DFT results

r2SCAN gives CuMgAs (P4/nmm, No. 129) an atomic volume of 16.4 Å3/atom. As measured, it has a volume of 16.31 Å³/atom (diffraction). r²SCAN+rVV10 with HSE06 band edges predicts that Sr vacancy in Sr5SeS4 (C2/m) (site 2a at 0 0 0, in the growth that favours it most) has a formation energy at the VBM for charge state +4 of 2.85 eV, a formation energy at the VBM for charge state +3 of 2.68 eV, a formation energy at the VBM for charge state +2 of 2.37 eV, a formation energy at the VBM for charge state +1 of 3.38 eV, a formation energy at the VBM for charge state 0 of 3.78 eV and a formation energy at the VBM for charge state -1 of 3.78 eV. r2SCAN gives the (10-11) facet of hexagonal ZrO (P-62m, No. 189) (outermost layer O, subsurface Zr) an azimuthally averaged tensile surface stress of 1.8 N/m. r2SCAN predicts that electron self-trapping in Pb3Li14Rb2O14 (Immm, No. 71) has an energy gain of the trapped state over the delocalized state of 0.41 eV, a level depth from the CBM (E_CBM − E) of 1.57 eV, a lattice deformation energy of 1.16 eV and a hopping activation energy Ea of 0.36 eV. r²SCAN+rVV10 gives the (103) surface of La7GaBi2N2 (I4/mmm) (ending in half a plane of La over Bi) a surface relaxation Δz of the outer La atoms (relative to the slab center, outward positive) of -0.22 Å. r2SCAN gives C migration by the interstitial mechanism in AlAs (F-43m) (zinc-blende, charge -2) a three-dimensional migration energy of 0.94 eV. r2SCAN predicts that the (111) facet of C15 Rh2Sr (outermost layer a half layer of Rh, subsurface Sr) has a surface energy γ of 1.19 J m-2. r²SCAN with HSE06 band edges predicts that Ge on Sb's site in AgGeSbO5 (C2/c) (remark: further charges may be stable) has an acceptor ionization energy (1-/0) of 1.20 eV and a (1-/0) defect level below the bottom of the conduction band of 0.91 eV. r²SCAN with HSE06 band edges gives the H_i defect in CaSrNF (R3m, No. 160) (in the growth that favours it most) (remark: further charges may be stable) an E_form (EF at midgap) of 0.24 eV. r²SCAN+rVV10 with HSE06 band edges gives Se on Zn's site in Zn2TeSe (P-4m2) (remark: further charges may be stable) a FWHM at room temperature of the luminescence from hole capture by a centre of charge -2 of 0.31 eV. r²SCAN+rVV10 with HSE06 band edges predicts that the S_i defect in Mg2TeS (P3m1, No. 156) (in the growth that favours it most) (remark: further charges may be stable) has an E_form (EF at midgap) of 2.26 eV. r2SCAN gives the (001) surface of La3Ni (Pnma) (ending in Ni over La) an azimuthally averaged tensile surface stress of -0.3 N/m.